## PtPd6Ag (space group P4/mmm)
MACE-MPA-0 (machine-learned potential) results
atomic volume: 16 Å^3/atom

## RuIr2Si2 (space group P-3m1)
MACE-MPA-0 (machine-learned potential) results
atomic volume: 14 Å^3/atom

## NaSr2O6I (space group Fm-3m)
WC results
atomic volume: 14 Å^3/atom

## ordered Sr0.5Ca0.5Al2Po4 (space group P422)
HSE06 results
atomic volume: 35 Å^3/atom

## TaNb2C2 (space group R-3m)
PBEsol results
atomic volume: 13 Å^3/atom

## Cs3InBr4 (space group I4/mmm)
HSE06 results
atomic volume: 47 Å^3/atom

## Y2ScRh3 (space group P4/mmm)
PBEsol results
atomic volume: 18 Å^3/atom

## NiAg2Ir4 (space group Cm)
r2SCAN results
atomic volume: 14 Å^3/atom

## Ni8CuAu (space group C2/m)
EAM (force field) results
atomic volume: 12 Å^3/atom

## Mg2ZnSSe2 (space group Cmc21)
PET-OMat-S (machine-learned potential) results
atomic volume: 25 Å^3/atom

## ordered Ba0.75Sr0.25 (space group P-6m2)
r2SCAN results
atomic volume: 64 Å^3/atom

## Ba2Pt2Ga2SnPbGe2 (space group C2)
HSE06 results
atomic volume: 24 Å^3/atom

## YbBr2 (space group Pnnm)
PBEsol results
atomic volume: 31 Å^3/atom
experiment: volume = 33.46 Å³/atom (diffraction)

## ScZrS3 (space group P-6c2)
mBEEF results
atomic volume: 22 Å^3/atom

## Nb5Ru (space group Cmmm)
PET-OMAD-S (machine-learned potential) results
atomic volume: 17 Å^3/atom

## In3Ag5 (space group Amm2)
PBEsol results
atomic volume: 19 Å^3/atom

## HfZrMoSi2 (space group Cmmm)
HISS results
atomic volume: 17 Å^3/atom

## Ti5SeS3 (space group Cm)
PET-OMAD-S (machine-learned potential) results
atomic volume: 16 Å^3/atom

## Ir2AuSi2 (space group I4/mmm)
PET-OMAD-S (machine-learned potential) results
atomic volume: 15 Å^3/atom

## PbSiCSn (space group C2)
r2SCAN results
atomic volume: 21 Å^3/atom

## CuBiS2 (space group R-3m)
CHGNet 0.3.0 (machine-learned potential) results
atomic volume: 27 Å^3/atom
experiment: CuBiS2 (Pnma): volume = 21.85 Å³/atom (diffraction)

## TaCo3Al2 (space group P4/mmm)
HSE12s results
atomic volume: 12 Å^3/atom

## BeH2 (space group I-42d)
HSE06 results
atomic volume: 8 Å^3/atom
experiment: BeH2 (Ibam): volume = 8.09 Å³/atom (diffraction)

## Ti4Fe3RuAl8 (space group P-43m)
AM05 results
atomic volume: 13 Å^3/atom

## PtPdS4 (space group C2/m)
rVV10 results
atomic volume: 19 Å^3/atom

## Mn3Fe2Ge3 (space group P63/mcm)
PBEsol results
atomic volume: 13 Å^3/atom

## Sn3S4Se2 (space group R3)
HSE06+D3 results
atomic volume: 25 Å^3/atom

## ordered ZrPtSi0.75Ge0.25 (space group Pm)
r2SCAN results
atomic volume: 17 Å^3/atom

## Ag8In2Sn (space group C2/m)
PET-MAD-S 1.6 (machine-learned potential) results
atomic volume: 19 Å^3/atom

## V4Cr4Mo (space group Cm)
PBEsol results
atomic volume: 12 Å^3/atom

## CaY2HfP4 (space group P2/m)
PBEsol results
atomic volume: 21 Å^3/atom

## ScBN2 (space group P3m1)
vdW-DF3-opt2 results
atomic volume: 10 Å^3/atom